First-principles data

Within HSE06, Sr2Mn2BiSbH2 [P4mm, no. 99] is found to have a highest Γ-point phonon frequency without LO–TO splitting (HSE06) of 826 1/cm, a maximum IR mode intensity calculated with HSE06 of 5823 km/mol per formula unit, a volume-normalized sum of all IR mode intensities calculated with HSE06 of 65.01 km/mol per Å³ and a relative contribution of the most intense peak to the total infrared intensity at the HSE06 level of 49 %.
Within HSE06, silver tantalum sulfide (Ag3TaS4) [Pnma, no. 62] (remark: relaxed again to a volume 9% larger than its try's) is found to have a highest Γ-point phonon frequency without LO–TO splitting (HSE06) of 440 1/cm, a maximum IR mode intensity calculated with HSE06 of 590 km/mol per formula unit, a volume-normalized sum of all IR mode intensities calculated with HSE06 of 9.80 km/mol per Å³ and a relative contribution of the most intense peak to the total infrared intensity at the HSE06 level of 31 %.
Within HSE06+D3, WS2 [P63/mmc] is found to have a highest Γ-point phonon frequency without LO–TO splitting (HSE06) of 471 1/cm, a Raman scattering efficiency of the strongest peak above 50 cm⁻¹ (HSE06) of 2475.7 10⁻⁹ per cm and steradian, a fraction of the total integrated Raman intensity in the strongest peak (HSE06) of 53 % and a HSE06-calculated total Raman efficiency S_tot for shifts above 50 cm⁻¹ without LO lines of 4671.5 10⁻⁹ per cm and steradian. Measurements on WS2 (P63/mmc) find a highest zone-centre phonon of 438.3 cm⁻¹ (powder, 300 K, infrared reflectance).
silver chromium thiophosphate [P-31c, no. 163] was studied in HSE06+D3 (remark: relaxed again to a c axis 8% shorter than its try's), where its highest Γ-point phonon frequency without LO–TO splitting (HSE06) equals 602 1/cm, its relative contribution of the most intense peak to the total infrared intensity at the HSE06 level equals 58 %, its maximum IR mode intensity calculated with HSE06 equals 1597 km/mol per formula unit, its volume-normalized sum of all IR mode intensities calculated with HSE06 equals 14.16 km/mol per Å³ and its strongest IR-active phonon frequency from the HSE06 hybrid functional equals 588 1/cm. Experiment gives AgCrP2S6 (P2/c) a highest zone-centre phonon of 656.8 cm⁻¹ (Raman scattering).
Within HSE06, wurtzite beryllium telluride [P63mc, no. 186] is found to have a highest Γ-point phonon frequency without LO–TO splitting (HSE06) of 512 1/cm, a Raman scattering efficiency of the strongest peak above 50 cm⁻¹ (HSE06) of 245.4 10⁻⁹ per cm and steradian, a HSE06-calculated total Raman efficiency S_tot for shifts above 50 cm⁻¹ without LO lines of 641.3 10⁻⁹ per cm and steradian and a fraction of the total integrated Raman intensity in the strongest peak (HSE06) of 38 %. Measurements on BeTe (F-43m) find a highest zone-centre phonon of 461 cm⁻¹ (film, Raman scattering).
Zn2In2RhVO9 [C2/m] was studied in HSE06, where its highest Γ-point phonon frequency without LO–TO splitting (HSE06) equals 879 1/cm.
Within HSE06, RbPrCdSe3 [Cmcm] is found to have a highest Γ-point phonon frequency without LO–TO splitting (HSE06) of 202 1/cm, a maximum IR mode intensity calculated with HSE06 of 386 km/mol per formula unit, a volume-normalized sum of all IR mode intensities calculated with HSE06 of 5.32 km/mol per Å³ and a relative contribution of the most intense peak to the total infrared intensity at the HSE06 level of 37 %.
sodium trifluorostannate [Pnma, no. 62] was studied in HSE06, where its highest Γ-point phonon frequency without LO–TO splitting (HSE06) equals 455 1/cm.
boron oxide [P212121, no. 19] was studied in HSE06+D3, where its highest Γ-point phonon frequency without LO–TO splitting (HSE06) equals 1553 1/cm, its relative contribution of the most intense peak to the total infrared intensity at the HSE06 level equals 32 %, its maximum IR mode intensity calculated with HSE06 equals 1632 km/mol per formula unit, its volume-normalized sum of all IR mode intensities calculated with HSE06 equals 81.50 km/mol per Å³ and its strongest IR-active phonon frequency from the HSE06 hybrid functional equals 1288 1/cm.
Within HSE06+D3, Be3BrCl5 [Pna21, no. 33] is found to have a highest Γ-point phonon frequency without LO–TO splitting (HSE06) of 711 1/cm, a relative contribution of the most intense peak to the total infrared intensity at the HSE06 level of 56 %, a maximum IR mode intensity calculated with HSE06 of 1768 km/mol per formula unit, a volume-normalized sum of all IR mode intensities calculated with HSE06 of 15.55 km/mol per Å³ and a strongest IR-active phonon frequency from the HSE06 hybrid functional of 502 1/cm.
Within HSE06, AgCr(SeO3)2 [R-3, no. 148] is found to have a highest Γ-point phonon frequency without LO–TO splitting (HSE06) of 876 1/cm, a maximum IR mode intensity calculated with HSE06 of 4489 km/mol per formula unit, a volume-normalized sum of all IR mode intensities calculated with HSE06 of 56.92 km/mol per Å³, a relative contribution of the most intense peak to the total infrared intensity at the HSE06 level of 60 % and a strongest IR-active phonon frequency from the HSE06 hybrid functional of 729 1/cm.
Within HSE06+D3, molybdenum diselenide [P63/mmc, no. 194] is found to have a highest Γ-point phonon frequency without LO–TO splitting (HSE06) of 379 1/cm, a relative contribution of the most intense peak to the total infrared intensity at the HSE06 level of 87 %, a maximum IR mode intensity calculated with HSE06 of 120 km/mol per formula unit, a volume-normalized sum of all IR mode intensities calculated with HSE06 of 2.46 km/mol per Å³ and a strongest IR-active phonon frequency from the HSE06 hybrid functional of 305 1/cm. In experiments on MoSe2 (monolayer, P63/mmc), the highest zone-centre phonon is 355.1 cm⁻¹ (monolayer, 4 K, near-resonant Raman).
Within HSE06, barium iridium oxide (Ba3IrO6) [C2/m, no. 12] is found to have a highest Γ-point phonon frequency without LO–TO splitting (HSE06) of 748 1/cm, a Raman scattering efficiency of the strongest peak above 50 cm⁻¹ (HSE06) of 522.1 10⁻⁹ per cm and steradian, a HSE06-calculated total Raman efficiency S_tot for shifts above 50 cm⁻¹ without LO lines of 1615.5 10⁻⁹ per cm and steradian, a fraction of the total integrated Raman intensity in the strongest peak (HSE06) of 32 % and a position of the strongest Raman peak (HSE06) of 748 1/cm.
Within HSE06, CaZr2O2N2 [Pnma, no. 62] is found to have a highest Γ-point phonon frequency without LO–TO splitting (HSE06) of 823 1/cm, a maximum IR mode intensity calculated with HSE06 of 2456 km/mol per formula unit, a volume-normalized sum of all IR mode intensities calculated with HSE06 of 123.16 km/mol per Å³, a relative contribution of the most intense peak to the total infrared intensity at the HSE06 level of 22 % and a strongest IR-active phonon frequency from the HSE06 hybrid functional of 219 1/cm.
lithium lanthanum gallium selenide (Li2LaGaSe4) [I-42m, no. 121] was studied in HSE06, where its highest Γ-point phonon frequency without LO–TO splitting (HSE06) equals 361 1/cm, its maximum IR mode intensity calculated with HSE06 equals 657 km/mol per formula unit, its volume-normalized sum of all IR mode intensities calculated with HSE06 equals 13.75 km/mol per Å³, its relative contribution of the most intense peak to the total infrared intensity at the HSE06 level equals 26 % and its strongest IR-active phonon frequency from the HSE06 hybrid functional equals 361 1/cm.
CuGaSi2As4 [I-4] was studied in HSE06, where its highest Γ-point phonon frequency without LO–TO splitting (HSE06) equals 406 1/cm, its maximum IR mode intensity calculated with HSE06 equals 531 km/mol per formula unit, its volume-normalized sum of all IR mode intensities calculated with HSE06 equals 7.46 km/mol per Å³, its relative contribution of the most intense peak to the total infrared intensity at the HSE06 level equals 42 % and its strongest IR-active phonon frequency from the HSE06 hybrid functional equals 406 1/cm.